Calculated properties

Within GGA-PBEsol, rhombohedral AgYSSe (R3m) (remark: without LO-TO splitting) is found to have a highest optical phonon frequency at Γ of 238 1/cm. Within optB88-vdW, hexagonal GeS2 (P6_3/mmc) (remark: doubtful: it includes the strain energy of another functional's geometry) is found to have a ΔHf of 0.0 eV/atom. When GeS2 (P21/c) is measured, the formation enthalpy is -0.431 eV per atom (at 298 K, by fluorine bomb calorimetry). Within optB86b-vdW, Mg3Rh4Al (P4/mmm) is found to have an average volume per atom of 14 A^3/atom. Within DFT-LDA, cubic Sc4PSe3 (Pm-3m) (+1% biaxial strain parallel to (111)) is found to have an energy relative to the unstrained structure of 1.830 meV per atom and a direction-averaged in-plane stress σip (positive for tension) of 1.545 GPa. Within DFT-LDA, rhombohedral Bi2Te3 (R-3m) (-3.6% uniaxial strain along [1-100]) is found to have an average volume per atom of 33 A^3/atom. In experiments on unstrained Bi2Te3 (R-3m), the volume is 33.95 Å³/atom (diffraction). KF2 (I4/mmm) was studied in vdW-DF3-opt2, where its calculated bandgap equals 0.0 eV. hexagonal Nb4RuAlN2 (P-6m2) was studied in PET-MAD-S 1.6 (machine-learned potential), where its ΔHf equals -0.7 eV/atom. Within GGA-PBEsol, tetragonal PtGeSi (P4/nmm) is found to have a bulk elastic modulus of 143 GPa. Within Stillinger-Weber (force field), monoclinic CdHg2ZnTeS3 (Cm) is found to have an average volume per atom of 26 A^3/atom. Within GGA-PBEsol, Al2BAs3 (P3m1) (+1% biaxial strain in the (0001) plane) is found to have a calculated bandgap of 0.3 eV. Within r2SCAN+D3(BJ), ZrPtSSe3 (Pm) is found to have an average volume per atom of 22 A^3/atom. monoclinic ordered Sn0.375Ge0.25Si0.375 (Cm) was studied in r²SCAN, where its highest zone-center phonon frequency of the computed cell equals 379.5 1/cm and its mixing energy relative to Ge5Si3 and Sn5Si3 in the Cm structure equals 30.07 meV per atom. NbAu (Pmma) was studied in DFT-LDA, where its average volume per atom equals 17 A^3/atom. Within GGA-PBEsol, tetragonal Ca3W2N6 (I4/mmm) is found to have a cell length a of 3.873 Å, a unit cell dimension c of 19.52 Å, a density ρ of 6.488 g/cm3 and an average nearest-neighbor distance of 2.038 Å. orthorhombic TiRuSi (Pnma) was studied in DFT-LDA, where its mean density of states in a window of roughly ±0.4 eV centred on EF equals 0.607 states/eV per atom. monoclinic TlHgFCl2 (P2_1/m) was studied in r2SCAN+rVV10, where its average volume per atom equals 25 A^3/atom. rhombohedral BaPtAuIn (R3m) was studied in SevenNet-l3i5 (machine-learned potential), where its ΔHf equals -0.7 eV/atom. triclinic BaCa8As2P4 (P1) was studied in r²SCAN, where its bulk elastic modulus equals 42 GPa. monoclinic MnSnS4 (P2/m) (applied [010]–[001] shear of +1.5%) was studied in MS-PBEl, where its mean density of states in a window of roughly ±0.2 eV centred on EF equals 0.052 states/eV per atom, its spin polarisation in the vicinity of the Fermi level equals 24.18 % and its highest spin moment of any atom equals 3.092 μ_B. Within PET-MAD-S 1.6+D3(BJ) (machine-learned potential), rhombohedral Cd2Mg3STe4 (R3m) is found to have a VRH shear modulus G of 13.26 GPa, a Hill Young's modulus EH of 35.83 GPa, a c11 of 61.88 GPa, a c12 of 30.21 GPa, a c13 of 27.27 GPa and a c33 of 68.70 GPa. tetragonal RhPt3 (P4/mmm) was studied in DFT-LDA (remark: doubtful), where its Fermi velocity averaged over the Fermi surface equals 3.281 10⁵ m/s. trigonal ZrSn2S5Se (P3m1) (+1.6% biaxial strain parallel to (0001)) was studied in DFT-LDA, where its energy relative to the unstrained structure equals 5.318 meV per atom and its direction-averaged in-plane stress σip (positive for tension) equals 2.380 GPa. monoclinic CoNi2Si3P6 (C2) was studied in GGA-PBEsol, where its bulk elastic modulus equals 119 GPa. Within vdW-DF2, monoclinic Lu2S3 (P2_1/m) is found to have an average volume per atom of 26 A^3/atom.